| Formula | Space group | System | Method | Remark | Result | observed |
|---|---|---|---|---|---|---|
| CrMoN2 | P-3m1 | - | revPBE | - | formation energy -0.48 eV per atom | - |
| MoSTe | F4̄3m, #216 | - | r2SCAN meta-GGA | - | volume 22.8 Å³ per atom | - |
| InRbH₄ | I4̄m2, #119 | - | MACE-MPA-0+D3(BJ) (machine-learned potential) | - | formation energy -0.10 eV per atom | - |
| Al₂Ga₂Ca | C2/m, #12 | - | SevenNet-l3i5 (machine-learned potential) | - | lowest optical phonon at the zone centre (negative if imaginary) 46.21 cm⁻¹ | - |
| Ga₃GdO₆ | Cm, #8 | - | MACE-MPA-0 (machine-learned potential) | without LO-TO splitting | highest zone-center phonon frequency 678 cm⁻¹ | - |
| GaAlO₃ | R3c, #161 | - | PET-MAD-S 1.6 (machine-learned potential) | - | volume 9.1 Å³ per atom | - |
| MoC | P63/mmc | on the lattice of MoN | DFT (PBE) | - | density of states within about 0.2 eV of the Fermi level 0.344 states/eV per atom; mean Fermi velocity 4.363 10⁵ m/s | - |
| Zr₅CN₄ | R3̄m, #166 | - | DFT (PBEsol) | - | formation energy -1.78 eV per atom | - |
| Y₂PCl₃ | P4/mmm, #123 | - | rSCAN | - | density of states within about 0.2 eV of the Fermi level 0.171 states/eV per atom | - |
| SnGeSi₂O₈ | P2/m, #10 | uniaxial strain ε = +1% along [010] | DFT (PBE) | - | lowest optical phonon at the zone centre (negative if imaginary) 145.9 cm⁻¹; mean electronic relative permittivity 4.101; long-wavelength refractive index (mean over directions) 2.025 | - |
| Zr₂RuN₃ | P3̄m1, #164 | - | PET-OMAD-S (machine-learned potential) | - | bulk modulus 258 GPa | - |
| Hf3W3Al2C4 | P-3m1 | - | PET-OMat-S (machine-learned potential) | without LO-TO splitting | highest zone-center phonon frequency 660 cm⁻¹ | - |
| zirconium triselenide (ZrSe₃) | P2₁/m, #11 | uniaxial strain ε = +2% along [010] | r2SCAN+D3(BJ) | - | volume 24.2 Å³ per atom | unstrained ZrSe3 (P21/m): volume = 23.74 Å³/atom (diffraction) |
| PtPdTe₂ | Pmmm, #47 | under uniaxial strain of +3% in the [001] direction, other dimensions fixed | DFT (PBE) | - | density of states within about 0.2 eV of the Fermi level 0.245 states/eV per atom; mean Fermi velocity 4.433 10⁵ m/s; energy relative to the unstrained cell 11.27 meV/atom; uniaxial stress, positive in tension 4.017 GPa | - |
| TiVO4 | I-4m2 | started as F222 | DFT (PBE) | doubtful: it includes the strain energy of another functional's geometry | energy relative to the Pmc21 structure 35.26 meV/atom | - |
| Hf₃Si₃N₈ | P6̄, #174 | - | BLYP | - | hole mass (harmonic mean over directions) 3.174 m_e | - |
| SnHfO₄ | P4̄m2, #115 | - | HSE06 hybrid DFT | - | calculated band gap 3.31 eV | - |
| TiPbO₂Te | Pmm2, #25 | - | r2SCAN meta-GGA | doubtful | density of states within about 0.2 eV of the Fermi level 0.093 states/eV per atom | - |
| B₂SbAs | Pm, #6 | - | r2SCAN meta-GGA | - | volume 15.9 Å³ per atom | - |
| Ni₂Fe₃ | P4/mmm, #123 | (100) biaxial strain, ε = -0.75% | PET-OMat-S (machine-learned potential) | - | volume 11.2 Å³ per atom | - |
| cubic potassium hexabromoplatinate(IV) | Fm3̄m, #225 | +1.2% shear, axes [110] and [001] | r2SCAN meta-GGA | - | mean electron effective mass 0.47 electron masses | - |
| AlBN₂ | Pmmn, #59 | - | HSEsol | - | calculated band gap 4.58 eV | - |
| TlYS2 | R-3m | - | MACE-MPA-0 (machine-learned potential) | - | volume 26.6 Å³ per atom | - |
| ordered Hf₀.₅Zr₀.₅N | P6̄m2, #187 | - | rSCAN | doubtful | mean Fermi velocity 4.809 10⁵ m/s | - |